Q: What does revPBE+D3 give for perovskite potassium copper fluoride [I4/mcm, No. 140]?
A: The Cu spin magnetic moment ms is 0.61 μB.
In the lab, KCuF3 (I4/mcm) shows an ordered moment of 0.49 μB (for Cu, neutron diffraction).

Q: What does HSE give for tolbachite (copper(II) chloride)?
A: The Cu spin magnetic moment ms is 0.65 μB.
When it is measured, the ordered moment is 0.5 μB (monoclinic layered, for Cu, 2 K, neutron powder diffraction).

Q: What does r²SCANh give for cesium tetrachlorocuprate (Cs2CuCl4) [Pnma, No. 62]?
A: The Cu spin magnetic moment ms is 0.64 μB.

Task: estimate the r²SCAN+U result for CuSO4 [Pnma].
Answer: Cu spin magnetic moment ms 0.76 μB
In experiments on it, the ordered moment is 0.83 μB (for Cu, 4.2 K).

Task: estimate the r²SCAN result for Tl-2212 (Tl-2212).
Answer: Cu spin magnetic moment ms 0.44 μB

Task: estimate the LDA result for Sm-211 (BaSm2CuO5) (remark: 4f moments left out).
Answer: Cu spin magnetic moment ms 0.51 μB

Task: estimate the HSE06+D3 result for dioptase (CuSiO3·H2O).
Answer: Cu spin magnetic moment ms 0.78 μB

Q: What does r²SCAN+D4 give for BaDy2CuO5 [Pnma, No. 62] (remark: 4f moments left out)?
A: The Cu spin magnetic moment ms is 0.63 μB.

Q: What does BEEF-vdW give for spinel CuV2S4?
A: The Cu spin magnetic moment ms is 0.11 μB and the V spin magnetic moment ms is 1.48 μB.

Task: estimate the r²SCANh result for Cu3CdTi4O12 [Im-3, No. 204].
Answer: Cu spin magnetic moment ms 0.70 μB